Calculated properties

In experiments on YN (Fm-3m), the band gap is 1.5 eV. Calculations on rocksalt YN [Fm3̄m] with MN15-L yield a calculated largest E_g near the Fermi energy of 0.499 eV and a calculated E_LUMO − E_HOMO of 0.499 eV.

Calculations on Al substituting for Sn in SnGeO4 [Cmmm] (12.5% Al) with HSE06 (remark: doubtful: the cells may be in different spin or electronic states, so their differences needn't come from the stated change) yield a calculated largest E_g near the Fermi energy of 3.071 eV.

Calculations on an antimony dopant on a tellurium site (site 2 of 2) in rhombohedral ordered Ba₀.₅Sr₀.₅Te [R3m] (substituted fraction x = 1/14) with mBEEF yield a calculated largest E_g near the Fermi energy of 1.831 eV and a calculated E_LUMO − E_HOMO of 0.000 eV.

Experiment gives undoped Lu2O3 (Ia-3) a band gap of 5.79 eV (optical spectra). Calculations on a phosphorus dopant on an oxygen site (site 2 of 5) in B-type Lu₂O₃ (substituted fraction x = 1/18) with PBE0 yield a calculated largest E_g near the Fermi energy of 2.620 eV, a calculated E_LUMO − E_HOMO of 2.620 eV, a M_tot per cell of 1 μB and a largest local spin magnetic moment μ_spin of 0.366 μB.

Calculations on a radium dopant on a rubidium site in monoclinic CsRbAgSb (cesium rubidium silver antimonide) [P2₁/m] (substituted fraction x = 1/8) with DD-r²SCANH (remark: doubtful: the k-mesh, or the interpolation on it, may be too coarse) yield a calculated largest E_g near the Fermi energy of 1.407 eV, a M_tot per cell of 1 μB and a largest local spin magnetic moment μ_spin of 0.044 μB.

With HSE06, we obtain for Tl substituting for Hg in Mg3HgZn2Te6 [P3m1] (1 in 4) (remark: doubtful) a calculated largest E_g near the Fermi energy of 0.460 eV, a M_tot per cell of 0.500 μB and a largest local spin magnetic moment μ_spin of 0.100 μB.

Calculations on triclinic BaH₂SiP₄O₁₄ [P1̄] with r²SCAN yield a calculated largest E_g near the Fermi energy of 6.665 eV and a calculated E_LUMO − E_HOMO of 6.665 eV.

When undoped GaCuO2 (R-3m) is measured, the band gap is 2.55 eV (powder, optical absorption). With HSE06, we obtain for a rhodium dopant on a copper site in delafossite GaCuO₂ (doped with 25% rhodium) (remark: doubtful) a calculated largest E_g near the Fermi energy of 0.791 eV.

With DD-r²SCANH, we obtain for a neutral magnesium-site vacancy in trigonal Ca₄Mg₃H₁₄ (calcium magnesium hydride) [P31m] (63 atoms per supercell) a calculated largest E_g near the Fermi energy of 4.688 eV and a calculated E_LUMO − E_HOMO of 4.688 eV.

Calculations on a barium dopant on a strontium site in orthorhombic SrO₂ (strontium oxide) [Cmcm] (doped with 12.5% barium) with HISS yield a calculated largest E_g near the Fermi energy of 5.314 eV and a calculated E_LUMO − E_HOMO of 5.314 eV.

Calculations on a germanium dopant on a bismuth site (site 2 of 2) in monoclinic Sr₂Bi₂O₅ (strontium bismuth oxide) [P2₁/m] (substituted fraction x = 1/8) with HSE06 yield a calculated largest E_g near the Fermi energy of 1.751 eV, a calculated E_LUMO − E_HOMO of 1.751 eV, a M_tot per cell of 1 μB and a largest local spin magnetic moment μ_spin of 0.121 μB.

Calculations on a nitrogen dopant on a tellurium site (next to 3 Sb) in trigonal BiSb₂Te₃ [P3̄m1] (substituted fraction x = 1/18) with HSE06+D3(BJ) yield a calculated largest E_g near the Fermi energy of 0.204 eV and a calculated E_LUMO − E_HOMO of 0.000 eV.

Calculations on an aluminum dopant on a germanium site in monoclinic CdGePAs [C2] (substituted fraction x = 1/10) with PBEsol yield a calculated largest E_g near the Fermi energy of 0.355 eV and a calculated E_LUMO − E_HOMO of 0.000 eV.

Measurements on undoped TaGaO4 (P2/c) find a band gap of 4.61 eV (powder, diffuse reflectance). Calculations on a palladium dopant on a tantalum site in wolframite-type TaGaO₄ [P2/c] (substituted fraction x = 1/4) with DD-r²SCANH yield a calculated largest E_g near the Fermi energy of 2.028 eV, a calculated E_LUMO − E_HOMO of 1.278 eV, a M_tot per cell of 1 μB and a largest local spin magnetic moment μ_spin of 0.349 μB.

Experiment gives undoped BaSi2 (orthorhombic BaSi2 type, Pnma) a band gap of 1.3 eV (300 K, indirect). Calculations on a neutral native silicon interstitial in cubic BaSi₂ (barium silicide) [P4₃32] (24 atoms per supercell) with HSE06 yield a calculated largest E_g near the Fermi energy of 0.348 eV and a calculated E_LUMO − E_HOMO of 0.348 eV.

Experimentally, Si0.5Ge0.5 (alloy, amorphous) has an optical gap of 1.45 eV (film, hydrogenated a-Si,Ge:H, about 50 at.% Ge, glow discharge, Tauc plot). Calculations on a neutral germanium-site vacancy (site 2 of 3) in monoclinic ordered Si₀.₅Ge₀.₅ [C2] (30 atoms per supercell) with HSE06 yield a calculated largest E_g near the Fermi energy of 0.342 eV and a calculated E_LUMO − E_HOMO of 0.000 eV.

Calculations on an antimony dopant on a sulfur site (6-fold site) in tetragonal Mg₆ZrS₈ (magnesium zirconium sulfide) [I4/mmm] (substituted fraction x = 1/16) with HSE06 yield a calculated largest E_g near the Fermi energy of 1.322 eV, a calculated E_LUMO − E_HOMO of 0.000 eV and a largest local spin magnetic moment μ_spin of 0.456 μB.

Calculations on monoclinic CaGe₂O₅ with DD-r²SCANH yield a calculated largest E_g near the Fermi energy of 6.131 eV and a calculated E_LUMO − E_HOMO of 6.131 eV.

Calculations on a rhenium dopant on a niobium site in monoclinic KNbO₃ (potassium niobium oxide) [Pm] (substituted fraction x = 1/6) with PBEsol yield a calculated largest E_g near the Fermi energy of 1.277 eV and a calculated E_LUMO − E_HOMO of 0.000 eV.

Experimentally, PbS (Fm-3m) has a band gap of 0.41 eV (powder, diffuse reflectance). Calculations on B1 PbS with HSE06 yield a calculated largest E_g near the Fermi energy of 0.754 eV and a calculated E_LUMO − E_HOMO of 0.754 eV.

Calculations on a silver dopant on a sodium site in trigonal NaHf₂N₃ (sodium hafnium nitride) [P3̄m1] (substituted fraction x = 1/4) with vdW-DF3-opt2 yield a calculated largest E_g near the Fermi energy of 1.640 eV and a calculated E_LUMO − E_HOMO of 1.640 eV.

Calculations on a neutral Cl vacancy in GdH2O2Cl [P21/m] (24-atom cell) with HSE06 yield a calculated largest E_g near the Fermi energy of 4.684 eV, a calculated E_LUMO − E_HOMO of 0.570 eV, a M_tot per cell of 27 μB and a largest local spin magnetic moment μ_spin of 6.843 μB.

When BiSCl (Pnma) is measured, the band gap is 1.9 eV (powder). With HSE06+D3(BJ), we obtain for demicheleite-(Cl) (BiSCl) [Pnma] a calculated largest E_g near the Fermi energy of 2.581 eV and a calculated E_LUMO − E_HOMO of 2.581 eV.

Calculations on a neutral phosphorus-on-nitrogen antisite in tetragonal Al₈NP₇ [P4̄m2] (64 atoms per supercell) with DD-RSH-CAM yield a calculated largest E_g near the Fermi energy of 1.937 eV and a calculated E_LUMO − E_HOMO of 1.937 eV.